DFT results

[HSE06+D3(BJ)] Ga5Al3Se4S4 [P3m1]: calculated maximum gap around the Fermi energy = 1.655 eV, calculated HOMO-LUMO energy gap ΔE_HL = 1.655 eV
[r2SCAN50] fergusonite LaNbO₄, indium substituting for niobium, substituted fraction x = 1/4 (remark: doubtful): calculated maximum gap around the Fermi energy = 6.174 eV [expt.: undoped LaNbO4 (monoclinic fergusonite, C2/c): band gap = 4.35 eV (powder, UV-vis diffuse reflectance)]
[B3LYP] monoclinic Cd₄SSe₃ [Pm], neutral sulfur self-interstitial, 32-site supercell: calculated maximum gap around the Fermi energy = 1.406 eV, calculated HOMO-LUMO energy gap ΔE_HL = 1.406 eV
[LC-ωPBE] karrooite (MgTi2O5) [Cmcm], Ga substituting for Mg, 1 in 6 (remark: doubtful: a hybrid seldom loses a moment, so this one has probably kept a false state from its start): calculated maximum gap around the Fermi energy = 7.464 eV, calculated HOMO-LUMO energy gap ΔE_HL = 0.000 eV, net spin magnetization integrated over the cell = 0.000 Bohr magnetons, largest local magnetic moment (spin contribution) = 0.000 Bohr magnetons [expt.: undoped MgTi2O5 (Cmcm): band gap = 3.6 eV (298 K)]
[HISS] hexagonal Bi₂Ge₃O₉ [P6₃/m]: calculated maximum gap around the Fermi energy = 5.213 eV, calculated HOMO-LUMO energy gap ΔE_HL = 5.213 eV
[HSE06] 3R graphite (C), substitutional germanium impurity, substituted fraction x = 1/50: calculated maximum gap around the Fermi energy = 0.397 eV, calculated HOMO-LUMO energy gap ΔE_HL = 0.397 eV [expt.: undoped C (diamond, Fd-3m): band gap = 5.45 eV]
[HSE06] scheelite-type CaMoO4 [I41/a], W substituting for Ca, 1 in 4 (remark: doubtful: the moment doesn't fit the electron count, so bands are partly filled on this k-mesh): calculated maximum gap around the Fermi energy = 1.783 eV, calculated HOMO-LUMO energy gap ΔE_HL = 0.000 eV, net spin magnetization integrated over the cell = 1 Bohr magnetons, largest local magnetic moment (spin contribution) = 0.823 Bohr magnetons [expt.: undoped CaMoO4 (I41/a): band gap = 3.87 eV (powder, optical band gap)]
[HISS] triclinic Cu₃K₂O₁₂Se₄ [P1̄], phosphorus substituting for oxygen (site 5 of 6), substituted fraction x = 1/24 (remark: doubtful): calculated maximum gap around the Fermi energy = 2.419 eV
[LDA] monoclinic HgK₂SeTe [P2₁/m], sulfur substituting for selenium, substituted fraction x = 1/6: calculated maximum gap around the Fermi energy = 0.632 eV, calculated HOMO-LUMO energy gap ΔE_HL = 0.632 eV
[HSE06] delafossite CuO₂Sc [R3̄m], tellurium substituting for copper, substituted fraction x = 1/7: calculated maximum gap around the Fermi energy = 2.117 eV, calculated HOMO-LUMO energy gap ΔE_HL = 0.000 eV, net spin magnetization integrated over the cell = 1 Bohr magnetons, largest local magnetic moment (spin contribution) = 0.321 Bohr magnetons [expt.: undoped CuO2Sc (3-layer polytype, R-3m): optical gap = 3.88 eV (powder, UV-vis absorption spectra)]
[M06-SX] AlHfNbO6 [P42nm], N substituting for O (site 1 of 3), 8.33% N: calculated maximum gap around the Fermi energy = 3.102 eV, calculated HOMO-LUMO energy gap ΔE_HL = 3.102 eV, net spin magnetization integrated over the cell = 1 Bohr magnetons, largest local magnetic moment (spin contribution) = 0.593 Bohr magnetons
[GW (G0W0 from r2SCAN)] pyrite-type GeN2 [Pa-3], O substituting for N, 1 in 16: calculated maximum gap around the Fermi energy = 1.927 eV, calculated HOMO-LUMO energy gap ΔE_HL = 1.927 eV